Computed values

| Crystal | Space group | System | Theory | Remark | Result | lab value |
|---|---|---|---|---|---|---|
| hexagonal YInO3 | P63cm | - | G0W0 with the Bethe-Salpeter equation (from r2SCAN) | estimated for the indirect exciton, with the direct one at 4.01 eV | calculated optical gap by G0W0 and the Bethe-Salpeter equation 3.67 eV | band gap 3.8 eV (powder, diffuse reflectance edge) |
| Y6In2O | Fm-3m | - | GGA-PBEsol | - | density 5.92 g/cm³; energy above competing phases 39 meV/atom; states at Fermi level 0.70 per eV per atom | - |
| tetragonal Ba5Sb2O2 | P4/mmm | (001)-oriented surface | r²SCAN | - | surface energy 0.57 J/m² | - |
| tetragonal Fe2B | I4/mcm | (211)-oriented surface | r²SCAN | - | work function 4.71 eV | Fe2B (I4/mcm): work function 3.3 eV |
| monoclinic RhCu47Sn16 | Cm | - | r²SCAN | - | shear modulus 44 GPa; Young's modulus 119 GPa | - |
| orthorhombic BiMg2VO6 | Cmcm | (130)-oriented surface | r²SCAN | may be polar | surface energy 1.52 J/m² | - |
| tetragonal MnPd6Bi | P4/mmm | - | r²SCAN | - | energy of the cheapest swap of two unlike atoms 0.13 eV | - |
| Tb2Hf2O7 pyrochlore | - | - | r²SCAN | - | shear modulus 105 GPa; Young's modulus 264 GPa | - |
| cubic Th2Ir6B | Fm-3m | - | r²SCAN | - | shear modulus 92 GPa; Young's modulus 245 GPa | - |
| monoclinic Ag2TeSe | Cm | - | r2SCAN+rVV10 | - | formation energy -0.01 eV per atom | - |
| Rh2O3(II) | - | - | G₀W₀@r2SCAN (with r2SCAN's spin-orbit coupling added) | - | calculated least direct gap by G0W0 with spin-orbit coupling 1.50 eV; calculated excess of the least direct gap over the band gap by G0W0 with spin-orbit coupling 0.01 eV | - |
| BaGeS3 | P21/c | - | r2SCAN+rVV10 | - | density 3.84 g/cm³; energy above competing phases -5 meV/atom; cohesive energy 4.45 eV/atom | BaGeS3 (orthorhombic): density 3.8 g/cm³ |
| orthorhombic Ru2Si3 | - | C_i center | the study of a defect (r2SCAN, against HSE06's band edges) | - | defect's formation energy in mid-gap, under the growth that favours it 3.50 eV; interstitial's formation energy in mid-gap, from its element 3.38 eV | - |
| NaGaSe2 | Pna21 | - | r²SCAN | - | volume 26.7 Å³ per atom | - |
| monoclinic Sr2Hf3O8 | C2/m | Ni_i center | r2SCAN, against HSE06's band edges | - | defect's donor level, below the conduction-band bottom 2.11 eV; defect's deepest level, from the nearer band edge 2.73 eV | - |
| 2H-WS2 | P63/mmc | - | r2SCAN+rVV10 | - | Fröhlich coupling α of the electrons 0.00; binding of the electrons' large polaron 0.100 meV; mass of the electrons' large polaron 0.544 mₑ; Fröhlich coupling α of the holes 0.00; binding of the holes' large polaron 0.100 meV; mass of the holes' large polaron 0.661 mₑ | - |
| ScCuIn2 | Cmcm | (010) surface | r2SCAN+rVV10 | - | surface energy 1.10 J/m² | - |
| tetragonal La4SiTe3 | I4/mmm | - | r2SCAN+rVV10 | - | shear modulus 32 GPa; Young's modulus 82 GPa | - |
| orthorhombic PbTi2O6 | Pbcn | - | r2SCAN+rVV10 | - | formation energy -2.59 eV per atom | - |
| cubic CuBe4Al | F-43m | (100)-oriented surface | r²SCAN | - | surface energy 1.81 J/m² | - |
| hexagonal HfMn6Ga2Sn4 | P6/mmm | - | r²SCAN | - | largest atomic moment 3.61 μB; magnetisation 1.03 T; size of the spin polarisation at Fermi level 42 %; lead of parallel spins over the best other order 20 meV per magnetic atom | - |
| SrBi2Nb2O9 | Cmc21 | (110) surface | r²SCAN | - | adsorption energy of whole H2 in r2SCAN -0.11 eV | - |
| rhombohedral Sc2SBr2 | R-3m | - | r2SCAN+rVV10 | - | volume 22.6 Å³ per atom | - |
| orthorhombic Sc5SbSe4 | Immm | - | r2SCAN+rVV10 | - | density 5.20 g/cm³; energy above competing phases 44 meV/atom; cohesive energy 5.15 eV/atom; states at Fermi level 0.56 per eV per atom | - |
| orthorhombic YMnGa | Pnma | - | r²SCAN | - | largest atomic moment 3.93 μB; magnetisation 0.00 T; size of the spin polarisation at Fermi level 0.00 %; lead of parallel spins over the best other order -71 meV per magnetic atom | - |
| monoclinic Ca2Pt2Si | C2/c | v_Ca⁰ center, under calcium-rich conditions | r²SCAN | - | formation energy 2.25 eV | - |
| rhombohedral VCo2Ga4 | R-3m | - | r²SCAN | - | calculated band gap 0.00 eV | - |
| trigonal Ga2BiTe | P-3m1 | - | r2SCAN+rVV10 | - | formation energy -0.14 eV per atom | - |
| triclinic Sr8Ta15PO48 | P1 | (111)-oriented surface | r²SCAN | - | surface energy 1.14 J/m² | - |
| anatase TiO2 | - | - | r2SCAN+U | - | shear modulus 63 GPa; Young's modulus 170 GPa | TiO2 (rutile, P42/mnm): shear modulus 115 GPa; TiO2 (tetragonal): Young's modulus 283 GPa |
| orthorhombic KBaAsO4 | Pnma | - | r²SCAN | - | volume 16.9 Å³ per atom | - |
| orthorhombic ScCoSi3 | Cmmm | - | r²SCAN | - | shear modulus 79 GPa; Young's modulus 200 GPa | - |